First-principles data

orthorhombic Sr3AlAs3 (Cmce, no. 64); r2SCAN meta-GGA; distance from strontium to the furthest atom in its first coordination sphere 3.582 angstrom
ZB GaAs, +3% uniaxial strain along [110]; DFT (PBEsol) (remark: doubtful: the gap is so narrow that the bands may be crossed or inverted); calculated band-gap energy 0.04 eV; vs lab value: unstrained GaAs (zincblende, F-43m): band gap = 1.43 eV
trigonal Cd3Hg3Be5ZnS12 (P31m, no. 157); r2SCAN meta-GGA; electron effective mass 0.21 m0
trigonal ReMoS3Se (P3m1, no. 156); DFT-LDA; near-Fermi-level density of states (DOS, window half-width ≈ 0.2 eV) 0.384 states/eV per atom
rhombohedral BiSbSe2Te (R3m, no. 160), +1.5% biaxial strain in the (0001) plane; PBE+D3(BJ); lattice strain Δd/d_0 of the (0001) planes -1.696 %
orthorhombic SrBiO2I (Cmcm, no. 63), -1% biaxial strain in the (010) plane; SevenNet-0 (machine-learned potential); ΔE vs. the undeformed cell 1.480 meV/atom; mean in-plane stress σ_∥ (positive = tensile) -0.996 GPa
orthorhombic ordered Ge0.375Si0.625 (Cmm2, no. 35), at 4 GPa; DFT (PBE); cell volume per atom 20.7 A^3/atom
rhombohedral Ta6Cr7 (R-3m, no. 166); DFT (PBEsol) (remark: doubtful: it includes the strain energy of another functional's geometry); enthalpy of formation -0.07 eV/atom
monoclinic ordered RuGe0.5Si0.5 (P21/m, no. 11); DFT (PBE); cell volume per atom 14.5 A^3/atom
tetragonal ZrO2, -2.25% uniaxial strain along [110], other dimensions held; DFT (PBEsol) (remark: without LO-TO splitting); highest Γ-point phonon frequency 663 1/cm; vs lab value: unstrained ZrO2 (tetragonal, P42/nmc): highest zone-centre phonon = 648 cm⁻¹ (powder, Raman spectroscopy)
tetragonal HSe (P41212, no. 92); rev-vdW-DF2; elastic constant C13 9.29 GPa; elastic constant C33 18.66 GPa; elastic constant C44 12.19 GPa; Voigt-Reuss-Hill Poisson ratio ν_VRH 0.271
rocksalt CdO; DFT (PBE); mass per unit volume 7.900 g/cm^3; ⟨d_NN⟩ 2.381 angstrom; lattice parameter a 4.762 angstrom; ⟨d⟩ from the Cd site to its 6 NNs 2.381 angstrom; vs lab value: density = 8.15 g/cm³ (rock-salt), a = 4.7 Å
orthorhombic Na2FeO4 (Cmcm, no. 63), spins ferromagnetic; LDA+U; highest spin magnetic moment among all atomic sites 1.354 μB
rhombohedral Sn6BiAs3 (R-3m, no. 166); DFT (PBEsol); calculated band-gap energy 0.00 eV
monoclinic ordered Na0.5Li0.5TiO2 (C2/m, no. 12), -2% biaxial strain in the (001) plane; MACE-MPA-0 (machine-learned potential); cell volume per atom 10.0 A^3/atom
SnZrSe4, 2D sheet; DFT-LDA; work function 5.97 eV
wurtzite BeO (P63mc, no. 186), +1.6% uniaxial strain along [0001]; DFT (PBEsol); cell volume per atom 7.0 A^3/atom; vs lab value: unstrained BeO (P63mc): volume = 6.90 Å³/atom (diffraction)
1T-HfS2, +0.5% biaxial strain in the (0001) plane; GW (G0W0@PBE); calculated band-gap energy 1.81 eV; vs lab value: unstrained HfS2 (P-3m1): band gap = 1.96 eV
trigonal TaWS2Se2 (P3m1, no. 156), +1% biaxial strain in the (0001) plane; PBE+D3(BJ); cell volume per atom 19.7 A^3/atom
rhombohedral YInAl2O6 (R32, no. 155), -2% biaxial strain in the (0001) plane; DFT (PBE); lattice parameter a 5.163 angstrom; c-axis length 13.02 angstrom; mass per unit volume 5.862 g/cm^3; ⟨d_NN⟩ 1.940 angstrom; shortest bond length from In to its first coordination sphere 2.098 angstrom; distance from indium to the furthest atom in its first coordination sphere 2.098 angstrom
Hf2ZrSnSe8 (R3m); DFT (PBE); near-Fermi-level density of states (DOS, window half-width ≈ 0.4 eV) 0.305 states/eV per atom
monoclinic ordered AlP0.625As0.375 (Pm, no. 6); DFT (PBEsol); harmonic mean of the directional hole effective masses 0.349 m0
orthorhombic YCr5Fe7 (Imm2, no. 44), -2% biaxial strain in the (001) plane; PET-OMat-S (machine-learned potential); cell volume per atom 12.1 A^3/atom
ZnGeN2 (R-3m), +1.5% biaxial strain in the (10-10) plane, other dimensions held; DFT (PBEsol) (remark: without LO-TO splitting); highest Γ-point phonon frequency 602 1/cm; vs lab value: unstrained ZnGeN2 (Pna21): highest zone-centre phonon = 785.9 cm⁻¹ (single crystal, polarized micro-Raman)